We ran r²SCAN+rVV10 on Ag2ZnSnS4 [Pc] and found that its cell volume per atom is 22.7 Å³/atom.
We ran r²SCAN on tetragonal ZnGa<sub>2</sub>SnP<sub>4</sub> [I-4, #82] and found that its cell volume per atom is 21.4 Å³/atom.
We ran HSE06 on tetragonal Ac<sub>2</sub>S<sub>3</sub> [I-42d, #122] and found that its cell volume per atom is 27.6 Å³/atom.
We ran r²SCAN+D3 on rhombohedral RbNa(HNO<sub>3</sub>)<sub>6</sub>(NO<sub>3</sub>)<sub>2</sub> [R3, #146] and found that its cell volume per atom is 13.3 Å³/atom.
When hexagonal Ge<sub>3</sub>Sb<sub>2</sub>O<sub>9</sub> [P6<sub>3</sub>/m, #176] is calculated with r²SCAN, the cell volume per atom is 15.2 Å³/atom. In experiments on it, the volume is 14.83 Å³/atom (diffraction).
When orthorhombic SrSO<sub>4</sub> [Cmcm, #63] is calculated with HSE06, the cell volume per atom is 14.7 Å³/atom. As measured, SrSO4 (Pnma) has a volume of 12.83 Å³/atom (diffraction).
When monoclinic RhOsSbTeS<sub>2</sub> [P2<sub>1</sub>, #4] is calculated with r²SCAN+rVV10, the cell volume per atom is 18.4 Å³/atom.
When trigonal HfZrGeO<sub>6</sub> [P321, #150] is calculated with r²SCAN, the cell volume per atom is 11.4 Å³/atom.